monoclinic Ga6Se5S in Cm, #8 by HSE06@PBE => calculated VBM–CBM gap 1.7 eV
wurtzite ZnO in P63mc, +2% uniaxial strain along [0001], other dimensions held by PBE0@PBE => calculated VBM–CBM gap 3.1 eV [experimental value: unstrained ZnO (P63mc): band gap = 3.2 eV (bulk)]
33R-silicon carbide in R3m, #160 by GFN1-xTB (tight binding) => calculated VBM–CBM gap 2.3 eV [experimental value: band gap = 3.0 eV (33R, 4.2 K)]
orthorhombic YSnGe in Cmcm, #63, with the lattice vectors of YAlGe by DFT-PBE => calculated VBM–CBM gap 0.0 eV
GaAlN2 in P3m1 by PBE+D3(BJ) => calculated VBM–CBM gap 2.8 eV
tetragonal Ba2ZrTiO6 in P4mm, #99 by hybrid DFT (HSE06) => calculated VBM–CBM gap 3.2 eV [experimental value: Ba2ZrTiO6 (alloy, Pm-3m): band gap = 3.3 eV (diffuse reflectance)]
trigonal AlBN2 in P3m1, #156, biaxially strained by -2% in the (0001) plane by HSE06@PBE => calculated VBM–CBM gap 4.9 eV
orthorhombic Zr3Hf3N8 in Imm2, #44 by DFT (LDA) => calculated VBM–CBM gap 0.6 eV